DFT results

Crystal	Space group	System	Functional	Remark	Result	measured
InGa2P3	Imm2, #44	+1% (001) biaxial strain	HSE06@PBE	-	computed band-gap energy 2.03 eV	-
LiAg3	P6_3/mmc, #194	+3% (0001) biaxial strain	GGA-PBEsol	-	perpendicular strain ε_⊥ along the (0001) normal -2.775 %	-
ideal β-cristobalite GeO2	-	constrained to the TiO2 lattice	DFT-LDA	-	min. optical phonon freq. at Γ (imag. as negative) 85.47 cm-1; birefringence (n_e − n_o) 0.000	unstrained GeO2 (hexagonal, P3121): size of the birefringence 0.04
PtLiSi	F-43m, #216	+3% biaxial strain in (001), no Poisson relaxation	MACE-MPA-0 (machine-learned potential)	-	E(ε) − E(0) 16.63 meV atom⁻¹; direction-averaged in-plane stress σ_ip (positive for tension) 5.269 GPa	-
Co3Pt2Cu3	P4mm, #99	-1% (001) biaxial strain	EAM (force field)	-	E(ε) − E(0) 1.003 meV atom⁻¹; direction-averaged in-plane stress σ_ip (positive for tension) -1.398 GPa	-
Y3Ga4N7	C2/m, #12	-	GGA-PBEsol	-	cell volume per atom 11.9 Å³ per atom	-
TiNb2TaC4	P2/m, #10	uniaxial [100] strain of +4.5%, laterally clamped	LAK	-	DOS within ~0.2 eV of E_F 0.340 states/eV per atom	-
Fe4Co3Ni	I4/mmm, #139	-	GGA-PBEsol	-	computed band-gap energy 0.00 eV	-
cubic BAs	F-43m	-0.5% biaxial strain in the (001) plane	DFT-LDA	-	computed direct gap E_g,dir 3.353 eV	unstrained BAs (zinc blende, F-43m): smallest direct gap 4.12 eV (300 K, spectroscopic ellipsometry)
rock-salt RbBr	-	-	DFT-LDA	-	m_e* 0.36 m₀	-
MgIn3	Pm-3m, #221	-	GGA-PBEsol	-	volumetric mass density 6.498 g/cm³; average distance from each atom to its closest neighbor 3.218 Å; unit cell dimension a 4.551 Å; Mg-site bond length averaged over the 12 nearest neighbours 3.218 Å	a = 4.6 Å (L1_2 (AuCu3 type))
VMoAs2	P-6m2, #187	-	GGA-PBEsol	doubtful: it includes the strain energy of another functional's geometry	E_f -0.11 eV per atom	-
ordered CsPbCl1.5I1.5	Pmm2, #25	0.5 GPa	HSE06@PBE	-	computed band-gap energy 2.35 eV	-
ordered In0.25Ga0.75P	Cm, #8	-	GGA-PBEsol	-	hole effective mass m_h* harmonically averaged over directions 0.192 m₀	-
Pb2TiHfO6	P4/mmm	at 2 GPa	r²SCAN	-	cell volume per atom 13.0 Å³ per atom	-
InScN2	P3m1	-	MACE-MPA-0 (machine-learned potential)	-	isotropic shear modulus μ (Hill approximation) 44.62 GPa; Hill-averaged Young's modulus 118.0 GPa; elastic modulus C11 187.0 GPa; elastic modulus C12 96.31 GPa; elastic modulus C13 73.38 GPa; elastic modulus C33 146.8 GPa	-
Si3Ge2Sn	Imm2, #44	uniaxially strained by -2.4% along [100]	PBE0	doubtful: the step to a band edge, which was taken from another method's bands, may not hold here	computed band-gap energy 1.41 eV	-
Sr3TiMoO7	I4mm, #107	uniaxially strained by -1.6% along [100]	GGA-PBEsol	-	c-axis length 20.62 Å; volumetric mass density 5.574 g/cm³; average distance from each atom to its closest neighbor 2.098 Å; smallest first-neighbour distance of molybdenum 1.917 Å; largest Mo–ligand distance in the first coordination shell 2.073 Å; mean transverse strain ε_trans 0.373 %	-
ordered MgCuS1.5Se0.5	P3m1, #156	-	SevenNet-l3i5 (machine-learned potential)	without LO-TO splitting	highest-frequency Γ mode without LO–TO splitting 350 cm-1	-
HfPt6Si6	P6/mmm	-	PET-OMat-S (machine-learned potential)	-	E_f -0.41 eV per atom	-
Cr2Ti2C3Si	P3m1, #156	-	DFT-LDA	-	net spin moment 0.03 μB per atom	-
Cs2Te3	Cmc2_1, #36	-	PBE+D3(BJ)	-	m_e* 0.45 m₀	-
ordered InTe0.5Se0.25S0.25	P3m1, #156	+4.5% (0001) biaxial strain	PBE+D3(BJ)	-	perpendicular strain ε_⊥ along the (0001) normal -3.716 %	-
HfSn3S8	R-3m, #166	uniaxially strained by -1.5% along [1-100]	GGA-PBE	-	m_e* 0.41 m₀	-